Calculated properties

VNiPd4 (C2/m) | r2SCAN meta-GGA | plasma frequency: 4.31 eV | Fermi velocity v<sub>F</sub> (rms): 3.37 ×10⁵ m/s | product of electrical resistivity ρ and carrier mean free path λ: 10.6 ×10⁻¹⁶ Ω m² | lowest Drude plasma frequency: 3.97 eV | maximum plasma energy ħω_p: 4.90 eV | figure of merit ρλ along the optimal transport axis: 8.48 ×10⁻¹⁶ Ω m²
Sr<sub>3</sub>Ga<sub>2</sub>Al (P2<sub>1</sub>/c, monoclinic) | r2SCAN meta-GGA | plasma frequency: 1.70 eV | Fermi velocity v<sub>F</sub> (rms): 2.56 ×10⁵ m/s | product of electrical resistivity ρ and carrier mean free path λ: 47.2 ×10⁻¹⁶ Ω m² | lowest Drude plasma frequency: 1.40 eV | maximum plasma energy ħω_p: 1.85 eV | figure of merit ρλ along the optimal transport axis: 40.2 ×10⁻¹⁶ Ω m²
Y12Ni6Au (Im-3) | r2SCAN meta-GGA | plasma frequency: 1.40 eV | Fermi velocity v<sub>F</sub> (rms): 1.31 ×10⁵ m/s | product of electrical resistivity ρ and carrier mean free path λ: 36.3 ×10⁻¹⁶ Ω m² | current spin polarization: -21 %
Sr2NiAu (Amm2) | r2SCAN meta-GGA | plasma frequency: 3.56 eV | Fermi velocity v<sub>F</sub> (rms): 5.30 ×10⁵ m/s | product of electrical resistivity ρ and carrier mean free path λ: 22.2 ×10⁻¹⁶ Ω m² | lowest Drude plasma frequency: 2.50 eV | maximum plasma energy ħω_p: 4.54 eV | figure of merit ρλ along the optimal transport axis: 13.6 ×10⁻¹⁶ Ω m²
6R-tantalum disulfide | r2SCAN+rVV10 | plasma frequency: 3.46 eV | Fermi velocity v<sub>F</sub> (rms): 3.94 ×10⁵ m/s | product of electrical resistivity ρ and carrier mean free path λ: 18.1 ×10⁻¹⁶ Ω m² | lowest Drude plasma frequency: 0.52 eV | maximum plasma energy ħω_p: 4.22 eV | figure of merit ρλ along the optimal transport axis: 12.1 ×10⁻¹⁶ Ω m² [experiment: TaS2 (P63/mmc): plasma energy 2.98 eV (roughly, in the basal plane, from the integrated optical conductivity, on a single crystal)]
Ca2PdPtZn (Imm2) | r2SCAN meta-GGA | plasma frequency: 5.03 eV | Fermi velocity v<sub>F</sub> (rms): 6.99 ×10⁵ m/s | product of electrical resistivity ρ and carrier mean free path λ: 14.4 ×10⁻¹⁶ Ω m² | lowest Drude plasma frequency: 4.42 eV | maximum plasma energy ħω_p: 5.79 eV | figure of merit ρλ along the optimal transport axis: 11.2 ×10⁻¹⁶ Ω m²
Sr<sub>2</sub>RhAu<sub>3</sub>Sn<sub>4</sub> (P-4m2, tetragonal) | r2SCAN meta-GGA | plasma frequency: 4.77 eV | Fermi velocity v<sub>F</sub> (rms): 6.65 ×10⁵ m/s | product of electrical resistivity ρ and carrier mean free path λ: 15.3 ×10⁻¹⁶ Ω m² | lowest Drude plasma frequency: 3.03 eV | maximum plasma energy ħω_p: 5.43 eV | figure of merit ρλ along the optimal transport axis: 11.6 ×10⁻¹⁶ Ω m²
FeSi<sub>3</sub> (P2<sub>1</sub>/m, monoclinic) | r2SCAN meta-GGA | plasma frequency: 1.60 eV | Fermi velocity v<sub>F</sub> (rms): 3.25 ×10⁵ m/s | product of electrical resistivity ρ and carrier mean free path λ: 67.7 ×10⁻¹⁶ Ω m² | lowest Drude plasma frequency: 1.05 eV | maximum plasma energy ħω_p: 2.15 eV | figure of merit ρλ along the optimal transport axis: 40.6 ×10⁻¹⁶ Ω m²
BaSr2Al5 (P63/mmc) | r2SCAN meta-GGA | plasma frequency: 2.86 eV | Fermi velocity v<sub>F</sub> (rms): 4.63 ×10⁵ m/s | product of electrical resistivity ρ and carrier mean free path λ: 29.6 ×10⁻¹⁶ Ω m² | lowest Drude plasma frequency: 2.48 eV | maximum plasma energy ħω_p: 3.04 eV | figure of merit ρλ along the optimal transport axis: 28.3 ×10⁻¹⁶ Ω m²
La<sub>8</sub>Ag<sub>2</sub>Ga (C2/m, monoclinic) | r2SCAN meta-GGA | plasma frequency: 2.38 eV | Fermi velocity v<sub>F</sub> (rms): 2.75 ×10⁵ m/s | product of electrical resistivity ρ and carrier mean free path λ: 25.5 ×10⁻¹⁶ Ω m² | lowest Drude plasma frequency: 2.25 eV | maximum plasma energy ħω_p: 2.50 eV | figure of merit ρλ along the optimal transport axis: 22.6 ×10⁻¹⁶ Ω m²
Ti<sub>5</sub>Fe<sub>4</sub>Pd (P4/mmm, tetragonal) | r2SCAN meta-GGA | plasma frequency: 3.39 eV | Fermi velocity v<sub>F</sub> (rms): 3.10 ×10⁵ m/s | product of electrical resistivity ρ and carrier mean free path λ: 16.2 ×10⁻¹⁶ Ω m² | lowest Drude plasma frequency: 0.98 eV | maximum plasma energy ħω_p: 4.10 eV | figure of merit ρλ along the optimal transport axis: 11.3 ×10⁻¹⁶ Ω m²
ZrCrB<sub>4</sub> (Pbam, orthorhombic) | r2SCAN meta-GGA | plasma frequency: 2.11 eV | Fermi velocity v<sub>F</sub> (rms): 2.35 ×10⁵ m/s | product of electrical resistivity ρ and carrier mean free path λ: 29.6 ×10⁻¹⁶ Ω m² | lowest Drude plasma frequency: 1.88 eV | maximum plasma energy ħω_p: 2.25 eV | figure of merit ρλ along the optimal transport axis: 25.4 ×10⁻¹⁶ Ω m²
Ca<sub>2</sub>PtZn<sub>3</sub>Ge<sub>4</sub> (P-4m2, tetragonal) | r2SCAN meta-GGA | plasma frequency: 4.80 eV | Fermi velocity v<sub>F</sub> (rms): 6.97 ×10⁵ m/s | product of electrical resistivity ρ and carrier mean free path λ: 16.2 ×10⁻¹⁶ Ω m² | lowest Drude plasma frequency: 3.53 eV | maximum plasma energy ħω_p: 5.32 eV | figure of merit ρλ along the optimal transport axis: 13.9 ×10⁻¹⁶ Ω m²
LaYAuZn (P4mm, tetragonal) | r2SCAN meta-GGA | plasma frequency: 3.68 eV | Fermi velocity v<sub>F</sub> (rms): 4.82 ×10⁵ m/s | product of electrical resistivity ρ and carrier mean free path λ: 18.3 ×10⁻¹⁶ Ω m² | lowest Drude plasma frequency: 2.95 eV | maximum plasma energy ħω_p: 3.99 eV | figure of merit ρλ along the optimal transport axis: 15.8 ×10⁻¹⁶ Ω m²
Ti<sub>2</sub>Co<sub>2</sub>Ni (Cmcm, orthorhombic) | r2SCAN meta-GGA | plasma frequency: 3.29 eV | Fermi velocity v<sub>F</sub> (rms): 3.09 ×10⁵ m/s | product of electrical resistivity ρ and carrier mean free path λ: 15.3 ×10⁻¹⁶ Ω m² | lowest Drude plasma frequency: 1.61 eV | maximum plasma energy ħω_p: 3.98 eV | figure of merit ρλ along the optimal transport axis: 11.1 ×10⁻¹⁶ Ω m²
Li4Au5 (I4/mmm) | r2SCAN meta-GGA | plasma frequency: 4.80 eV | Fermi velocity v<sub>F</sub> (rms): 8.72 ×10⁵ m/s | product of electrical resistivity ρ and carrier mean free path λ: 19.3 ×10⁻¹⁶ Ω m² | lowest Drude plasma frequency: 4.56 eV | maximum plasma energy ħω_p: 5.25 eV | figure of merit ρλ along the optimal transport axis: 15.8 ×10⁻¹⁶ Ω m²
CoPd<sub>2</sub>Cu (R-3m, rhombohedral) | r2SCAN meta-GGA | plasma frequency: 6.40 eV | Fermi velocity v<sub>F</sub> (rms): 4.85 ×10⁵ m/s | product of electrical resistivity ρ and carrier mean free path λ: 7.42 ×10⁻¹⁶ Ω m² | lowest Drude plasma frequency: 5.63 eV | maximum plasma energy ħω_p: 6.76 eV | figure of merit ρλ along the optimal transport axis: 6.32 ×10⁻¹⁶ Ω m²
Ca<sub>2</sub>Pd<sub>3</sub>ZnAl<sub>4</sub> (P-4m2, tetragonal) | r2SCAN meta-GGA | plasma frequency: 5.35 eV | Fermi velocity v<sub>F</sub> (rms): 6.57 ×10⁵ m/s | product of electrical resistivity ρ and carrier mean free path λ: 11.9 ×10⁻¹⁶ Ω m² | lowest Drude plasma frequency: 4.36 eV | maximum plasma energy ħω_p: 5.78 eV | figure of merit ρλ along the optimal transport axis: 9.96 ×10⁻¹⁶ Ω m²
TiPd2Au6 (C2/m) | r2SCAN meta-GGA | plasma frequency: 3.83 eV | Fermi velocity v<sub>F</sub> (rms): 4.77 ×10⁵ m/s | product of electrical resistivity ρ and carrier mean free path λ: 17.8 ×10⁻¹⁶ Ω m² | lowest Drude plasma frequency: 3.75 eV | maximum plasma energy ħω_p: 3.95 eV | figure of merit ρλ along the optimal transport axis: 17.2 ×10⁻¹⁶ Ω m²
Mg<sub>8</sub>PdAu<sub>2</sub> (C2/m, monoclinic) | r2SCAN meta-GGA | plasma frequency: 6.07 eV | Fermi velocity v<sub>F</sub> (rms): 9.24 ×10⁵ m/s | product of electrical resistivity ρ and carrier mean free path λ: 13.0 ×10⁻¹⁶ Ω m² | lowest Drude plasma frequency: 5.32 eV | maximum plasma energy ħω_p: 6.44 eV | figure of merit ρλ along the optimal transport axis: 11.5 ×10⁻¹⁶ Ω m²
BaMn<sub>3</sub>O<sub>6</sub> (C2/m, monoclinic) | r2SCAN+U | plasma frequency: 2.38 eV | Fermi velocity v<sub>F</sub> (rms): 4.40 ×10⁵ m/s | product of electrical resistivity ρ and carrier mean free path λ: 39.4 ×10⁻¹⁶ Ω m² | lowest Drude plasma frequency: 0.59 eV | maximum plasma energy ħω_p: 3.80 eV | figure of merit ρλ along the optimal transport axis: 15.9 ×10⁻¹⁶ Ω m²
HfRhPt<sub>6</sub> (P4/mmm, tetragonal) | r2SCAN meta-GGA | plasma frequency: 4.51 eV | Fermi velocity v<sub>F</sub> (rms): 3.78 ×10⁵ m/s | product of electrical resistivity ρ and carrier mean free path λ: 10.7 ×10⁻¹⁶ Ω m² | lowest Drude plasma frequency: 4.30 eV | maximum plasma energy ħω_p: 4.61 eV | figure of merit ρλ along the optimal transport axis: 10.5 ×10⁻¹⁶ Ω m²
FeNi<sub>2</sub>Rh<sub>5</sub> (I4/mmm, tetragonal) | r2SCAN meta-GGA | plasma frequency: 5.11 eV | Fermi velocity v<sub>F</sub> (rms): 3.67 ×10⁵ m/s | product of electrical resistivity ρ and carrier mean free path λ: 7.82 ×10⁻¹⁶ Ω m² | lowest Drude plasma frequency: 4.75 eV | maximum plasma energy ħω_p: 5.29 eV | figure of merit ρλ along the optimal transport axis: 7.37 ×10⁻¹⁶ Ω m²
TaNb5C6 (C2/m) | r2SCAN meta-GGA | plasma frequency: 6.76 eV | Fermi velocity v<sub>F</sub> (rms): 7.78 ×10⁵ m/s | product of electrical resistivity ρ and carrier mean free path λ: 8.63 ×10⁻¹⁶ Ω m² | lowest Drude plasma frequency: 6.55 eV | maximum plasma energy ħω_p: 6.93 eV | figure of merit ρλ along the optimal transport axis: 8.22 ×10⁻¹⁶ Ω m²
YZr<sub>2</sub>Cu<sub>6</sub> (P6/mmm, hexagonal) | r2SCAN meta-GGA | plasma frequency: 4.22 eV | Fermi velocity v<sub>F</sub> (rms): 4.05 ×10⁵ m/s | product of electrical resistivity ρ and carrier mean free path λ: 12.7 ×10⁻¹⁶ Ω m² | lowest Drude plasma frequency: 4.14 eV | maximum plasma energy ħω_p: 4.26 eV | figure of merit ρλ along the optimal transport axis: 12.1 ×10⁻¹⁶ Ω m²
Ta4FePt (P4/mcc) | r2SCAN meta-GGA | plasma frequency: 2.87 eV | Fermi velocity v<sub>F</sub> (rms): 2.51 ×10⁵ m/s | product of electrical resistivity ρ and carrier mean free path λ: 16.5 ×10⁻¹⁶ Ω m² | lowest Drude plasma frequency: 2.67 eV | maximum plasma energy ħω_p: 3.24 eV | figure of merit ρλ along the optimal transport axis: 13.3 ×10⁻¹⁶ Ω m²
CePuMg<sub>2</sub>Hg<sub>4</sub> (R-3m, rhombohedral) | r2SCAN meta-GGA | plasma frequency: 2.79 eV | Fermi velocity v<sub>F</sub> (rms): 3.16 ×10⁵ m/s | product of electrical resistivity ρ and carrier mean free path λ: 23.3 ×10⁻¹⁶ Ω m² | lowest Drude plasma frequency: 2.59 eV | maximum plasma energy ħω_p: 2.88 eV | figure of merit ρλ along the optimal transport axis: 22.2 ×10⁻¹⁶ Ω m²
Sc<sub>5</sub>Co<sub>4</sub>Ag (P4/mmm, tetragonal) | r2SCAN meta-GGA | plasma frequency: 3.11 eV | Fermi velocity v<sub>F</sub> (rms): 3.95 ×10⁵ m/s | product of electrical resistivity ρ and carrier mean free path λ: 22.6 ×10⁻¹⁶ Ω m² | lowest Drude plasma frequency: 1.26 eV | maximum plasma energy ħω_p: 3.70 eV | figure of merit ρλ along the optimal transport axis: 16.6 ×10⁻¹⁶ Ω m²
MnCo (Cm, monoclinic) | r2SCAN meta-GGA | plasma frequency: 2.65 eV | Fermi velocity v<sub>F</sub> (rms): 2.59 ×10⁵ m/s | product of electrical resistivity ρ and carrier mean free path λ: 21.5 ×10⁻¹⁶ Ω m² | lowest Drude plasma frequency: 1.01 eV | maximum plasma energy ħω_p: 3.33 eV | figure of merit ρλ along the optimal transport axis: 13.3 ×10⁻¹⁶ Ω m²
Mg<sub>2</sub>NiPd (P4/mmm, tetragonal) | r2SCAN meta-GGA | plasma frequency: 5.99 eV | Fermi velocity v<sub>F</sub> (rms): 8.56 ×10⁵ m/s | product of electrical resistivity ρ and carrier mean free path λ: 12.6 ×10⁻¹⁶ Ω m² | lowest Drude plasma frequency: 5.34 eV | maximum plasma energy ħω_p: 7.12 eV | figure of merit ρλ along the optimal transport axis: 8.95 ×10⁻¹⁶ Ω m²
YNiGe (Imm2, orthorhombic) | r2SCAN meta-GGA | plasma frequency: 2.84 eV | Fermi velocity v<sub>F</sub> (rms): 3.64 ×10⁵ m/s | product of electrical resistivity ρ and carrier mean free path λ: 24.6 ×10⁻¹⁶ Ω m² | lowest Drude plasma frequency: 1.87 eV | maximum plasma energy ħω_p: 3.77 eV | figure of merit ρλ along the optimal transport axis: 13.3 ×10⁻¹⁶ Ω m²
Sc<sub>5</sub>Cu<sub>4</sub>Zn (P4/mmm, tetragonal) | r2SCAN meta-GGA | plasma frequency: 4.86 eV | Fermi velocity v<sub>F</sub> (rms): 4.97 ×10⁵ m/s | product of electrical resistivity ρ and carrier mean free path λ: 10.7 ×10⁻¹⁶ Ω m² | lowest Drude plasma frequency: 4.43 eV | maximum plasma energy ħω_p: 5.06 eV | figure of merit ρλ along the optimal transport axis: 9.76 ×10⁻¹⁶ Ω m²